Compound, Space group, Case, experiment, Theory, Remark, Result
tetragonal Mn3Co4Ge, "I4/mmm, #139", -, -, "r2SCAN+DMFT at 600 K with a fixed double counting, paramagnetic, from the conductivity under 0.5 eV", -, effective plasma frequency ω_p from the DMFT optical spectral weight below 0.5 eV 3.61 eV
rhombohedral Gd3YO6 (21-31), "R-3, #148", -, -, r²SCAN, -, surface energy 1.2 J/m²
orthorhombic AgInS2 (120), -, -, -, r2SCAN+rVV10, -, surface energy 0.6 J/m²
orthorhombic AgPS, "Pnma, #62", -, -, r2SCANh, -, theoretical band gap 0.9 eV
ScZr5N6, C2/m, -, -, r²SCAN, -, ρ(300 K) 18 μΩ-cm
cubic CaCu3O4, "Pm-3n, #223", temperature: 300, -, HSE06, without scattering by spins, "HSE06 BTE lattice thermal conductivity κ_L in the best-conducting direction at 300 K 17.52 W m⁻¹ K⁻¹; average isotopically pure lattice thermal conductivity at 300 K (BTE, HSE06) 17.92 W m⁻¹ K⁻¹; lattice thermal conductivity κ_a at 300 K (Boltzmann transport, HSE06 hybrid functional) 17.52 W m⁻¹ K⁻¹; b-axis lattice thermal conductivity at 300 K (HSE06, phonon BTE) 17.52 W m⁻¹ K⁻¹; c-axis κ_l at T = 300 K obtained by solving the BTE at the HSE06 level 17.52 W m⁻¹ K⁻¹"
hexagonal Laves phase HfFe2, -, -, "HfFe2 (Fd-3m): saturation moment per atom = 1.12 μB (4.2 K, saturation magnetization)", r²SCAN, -, net magnetic moment μ 1.2 μ_B/atom
hexagonal Y3Pd2In3 (11-21), "P-62m, #189", -, -, r²SCAN, -, surface energy 1.1 J/m²
Cd5OSe4, I-4m2, -, -, r²SCAN, -, "κ_L along a at 300 K (BTE, r2SCAN) 3.12 W m⁻¹ K⁻¹; lattice contribution to the thermal conductivity along b at 300 K (Boltzmann transport, r2SCAN meta-GGA) 3.12 W m⁻¹ K⁻¹; lattice thermal conductivity along the c axis at 300 K (BTE, r2SCAN) 1.93 W m⁻¹ K⁻¹; phonon MFP at 50% of cumulative κ_L at 300 K from the Boltzmann transport equation with r2SCAN 48.8 nm; κ_L (avg., isotopically pure, 300 K, r2SCAN-BTE) 2.75 W m⁻¹ K⁻¹; τ_4ph⁻¹/τ_tot⁻¹ for heat-carrying modes (r2SCAN-BTE, T = 300 K) 27.9 %"
orthorhombic Dy2Ni2Cd3, "Cmmm, #65", -, -, linear response in r2SCAN, -, electron-phonon interaction constant λ 0.39
ScGa, Pm-3m, -, -, r²SCAN, -, E_form -0.6 eV atom⁻¹
olivine LiFeAsO4, "Pnma, #62", -, -, r2SCAN+U, -, net magnetic moment μ 0.0 μ_B/atom
BaHfS3, Pnma, temperature: 100, -, Boltzmann equation in r2SCAN+rVV10, -, orientation-averaged phonon thermal conductivity at 100 K from r²SCAN Boltzmann transport calculations 5.46 W m⁻¹ K⁻¹; lowest principal lattice thermal conductivity at 100 K from the phonon Boltzmann equation with r2SCAN force constants 4.94 W m⁻¹ K⁻¹; max/min LTC anisotropy at 100 K (DFT-r2SCAN + BTE) 1.17; average relative linewidth ⟨Γ/ω⟩ at 100 K from the r2SCAN phonon Boltzmann equation 1.07 %; coherence fraction κ_C/(κ_P + κ_C) at 100 K from r2SCAN BTE calculations 3.46 %
La5Sn2Bi2, Cmce, -, -, PBEsol, -, net magnetic moment μ 0.0 μ_B/atom
cubic MgZn3O4, "Pm-3m, #221", -, -, DD-r2SCANH with spin-orbit coupling, -, energy by which the lowest direct gap exceeds the band gap with the DD-r2SCANH functional 1.28 eV
tetragonal Al2BiAs, "P-4m2, #115", -, -, G0W0@r2SCAN (with r2SCAN's spin-orbit coupling added), -, theoretical spin-orbit-corrected G0W0 minimum direct gap 0.56 eV; smallest vertical gap minus band gap by single-shot GW including spin-orbit effects 0.00 eV
YIn, Cmcm, -, -, r²SCAN, -, ρ 5.97 g/cm³; ΔE vs. competing phases -16 meV per atom; cohesion energy 3.88 eV atom⁻¹; total density of states (TDOS) at E_F 0.62 per eV per atom
orthorhombic La2HfO5 (001), "Pnma, #62", -, -, r²SCAN, -, surface energy 1.0 J/m²
tetragonal Hf2NbGe2, "P4/mbm, #127", -, -, "r2SCAN, from the optical spectrum", -, plasma frequency of the Drude term 3.55 eV
rhombohedral SnP2Se3S3, "R3, #146", -, -, perturbation theory (r2SCAN), -, high-frequency dielectric constant used as input to AMSET 7.4
tetragonal SrHfP2, "I-42d, #122", -, -, r²SCAN, -, average volume per atom 28 A^3/atom
orthorhombic Dy3CuO (010), "Cmcm, #63", -, -, r²SCAN, -, surface energy 1.2 J/m²
tetragonal MgSnP2, "I-42d, #122", -, -, "a calculation of effective masses (r2SCAN on HSE06's structure, without spin-orbit coupling)", -, energy separation to the next band at the valence band maximum 0.09 eV
Zr5Ge4, P41212, -, -, r²SCAN, -, "root-mean-square Fermi speed ⟨v_F²⟩^(1/2) 2.25 10⁵ m/s; Drude plasma frequency for E ∥ a 2.21 eV; ħω_p,b 2.21 eV; c-axis plasma frequency 1.51 eV"